YHf3N4 (Cmmm, no. 65); r2SCAN; calculated band gap 0.00 eV
cobaltous hydroxide (Co(OH)2) (C2/m, no. 12); r2SCAN+U+rVV10; calculated band gap 3.20 eV
Zn4MnSe5 (Cm, no. 8); HSE06; calculated band gap 2.53 eV
MgZnTe2 (P-4m2); HSE06; calculated band gap 2.55 eV
arsenic(V) sulfide (As2S5) (Fdd2, no. 43); HSE06; calculated band gap 3.06 eV [measured: As2S5 (amorphous): optical gap = 2.2 eV (optical absorption edge)]
CaMg2Sb2 (P-3m1, no. 164); HSE06; calculated band gap 1.35 eV
Ca3NBr3 (P21/m, no. 11); r2SCAN+rVV10; calculated band gap 2.95 eV
As4S (Pmma, no. 51); HSE06; calculated band gap 0.85 eV
caesium ruthenate (Cs2RuO4) (Pnma, no. 62); r2SCAN; calculated band gap 1.38 eV
RbLiS (P4/nmm, no. 129); HSE06; calculated band gap 3.84 eV
Sm2PdO4 (Cmce, no. 64); r2SCAN (remark: 4f levels left out); calculated band gap 0.49 eV
LaBi2O4Cl (P4/mmm, no. 123); HSE06; calculated band gap 2.20 eV [measured: LaBi2O4Cl (P21/c): band gap = 2.79 eV (powder, optical absorption edge)]
Sr3AlAs3 (Cmce, no. 64); r2SCAN+rVV10; calculated band gap 1.27 eV
Sb3AsTe3 (R-3m, no. 166); HSE06 (remark: without spin-orbit coupling); calculated band gap 0.00 eV
UCo5 (F-43m, no. 216); r2SCAN; calculated band gap 0.00 eV
Ca2NdRuO6 (Pc); r2SCAN (remark: 4f levels left out); calculated band gap 1.41 eV
elpasolite Rb2KScF6 (Fm-3m); HSE06; calculated band gap 8.68 eV
CuMnGaS3 (Cm); HSE06; calculated band gap 2.05 eV
Cs2PdAs2 (Cmcm, no. 63); r2SCAN+rVV10; calculated band gap 0.00 eV
HfZnGe2 (P4/nmm, no. 129); r2SCAN; calculated band gap 0.00 eV
CuMo2O7 (P2/c, no. 13); r2SCAN+U+rVV10; calculated band gap 2.21 eV
SrCa(CO3)2 (Pmc21, no. 26); HSE06; calculated band gap 6.84 eV
NaZnAs (P4/nmm, no. 129); HSE06; calculated band gap 1.28 eV
Sr2Al2SiO7 (P21, no. 4); r2SCAN; calculated band gap 4.96 eV [measured: Sr2Al2SiO7 (tetragonal, P-421m): optical gap = 5.72 eV (powder, host absorption edge, undoped, diffuse reflectance)]